Computed values

DFT (LDA) run on R8 silicon (R-3) finished: single-crystal elastic constant C44 = 68.23 GPa
PET-MAD-S 1.6+D3(BJ) (machine-learned potential) run on rhombohedral ordered Sc0.375In0.125Al0.5N (R-3m) finished: compression modulus = 229 GPa
r2SCAN+D3(BJ) run on tetragonal Ga2AlP3 (I-4m2) finished: polycrystalline transverse sound velocity = 3.936 km s⁻¹, ΘD (elastic) = 476.9 K
DFT-PBEsol run on tetragonal ordered SrHf0.5Ti0.5O3 (P4/mbm) finished: highest zone-center phonon frequency of the computed cell = 836.2 cm⁻¹, total-energy difference E − E(ordered I4/m) = -0.231 meV atom⁻¹
DFT-PBE run on W2MoS5Se, sheet, uniaxially strained by -1% along a shortest lattice vector (remark: doubtful) finished: VBM depth below vacuum = 5.8 eV
SCAN run on hexagonal zirconium monocarbide (P63/mmc) finished: mean density of states in a window of roughly ±0.2 eV centred on EF = 0.081 states/eV per atom
DFT-HSE06 run on Cd3S2Se (P3m1) finished: calculated Eg (direct) = 1.806 eV
DFT-PBEsol run on cubic Rb3BiCl6 (Fm-3m) finished: formation energy per atom = -1.6 eV per atom
DFT-PBE run on tetragonal LN (P4mm) finished: calculated electronic band gap = 2.0 eV; vs measured: LiNbO3 (trigonal, R3c): band gap = 4.2 eV (single crystal)
DFT-PBEsol run on Ca3Ru2O7 (I4/mmm) finished: average volume per atom = 12 A^3/atom
PET-OMat-S (machine-learned potential) run on orthorhombic GeSc2TeS3 (Imm2), biaxially strained by +3.6% in the (001) plane finished: E_strained − E_unstrained = 21.70 meV atom⁻¹, avg. in-plane stress (+ = tension) = 3.892 GPa
rVV10 run on trigonal Sc2CCl2 (P-3m1), in the Ti2CCl2 lattice finished: average nearest-neighbor distance = 2.368 Å, mean Sc-site bond distance (CN = 3) = 2.254 Å
DFT-r2SCAN run on wurtzite boron nitride finished: average volume per atom = 6 A^3/atom; vs measured: BN (F-43m): volume = 5.91 Å³/atom (diffraction)
SevenNet-l3i5 (machine-learned potential) run on trigonal In2GaPAs2 (P3m1), +3% uniaxial strain parallel to [0001] finished: average volume per atom = 27 A^3/atom
DFT-r2SCAN run on monoclinic BaPbSn2O6 (Cm) finished: volumetric mass density = 8.060 g/cm³, average nearest-neighbor distance = 2.169 Å, a = 5.845 Å, b-axis length = 5.813 Å, unit-cell edge length c = 8.222 Å, conventional-cell β = 90.00 degrees
PBE+D3(BJ) run on trigonal Zn3SeTe2 (P3m1) finished: lowest zone-center optical phonon frequency (negative if imaginary) = 36.06 cm⁻¹
DFT-PBE run on monoclinic BeCd2HgTe4 (Pm), biaxially strained by +1.5% in the (010) plane finished: CBM effective mass = 0.06 m0
WC run on tetragonal manganese(II) selenide (I-4m2), biaxially strained by -3.6% in the (110) plane finished: average volume per atom = 22 A^3/atom; vs measured: unstrained MnSe (P63mc): volume = 24.70 Å³/atom (diffraction)
DFT-PBEsol run on hexagonal lithium peroxide, ε_biax = +1.5% in the (0001) plane, all other strains zero finished: CBM effective mass = 0.91 m0
HSE06@PBE run on trigonal SnPtS2Se2 (P3m1), +1.2% uniaxial strain parallel to [1-100] finished: calculated electronic band gap = 1.0 eV
vdW-DF run on tetragonal ordered CuIn0.5Ga0.5Se2 (I-4), +3% uniaxial strain parallel to [001] finished: calculated electronic band gap = 0.0 eV
optB86b-vdW run on orthorhombic ordered Zr0.5Ti0.5Cu (Amm2), biaxially strained by +0.8% in the (100) plane finished: mean density of states in a window of roughly ±0.2 eV centred on EF = 1.167 states/eV per atom, average band velocity magnitude at EF = 1.922 10⁵ m/s
WC run on hexagonal Ni2Sn (P63/mmc) finished: mean density of states in a window of roughly ±0.2 eV centred on EF = 0.614 states/eV per atom
DFT-PBEsol run on monoclinic TaTiPd2Si4 (Pm), at 2.5 gigapascals finished: mean density of states in a window of roughly ±0.2 eV centred on EF = 0.370 states/eV per atom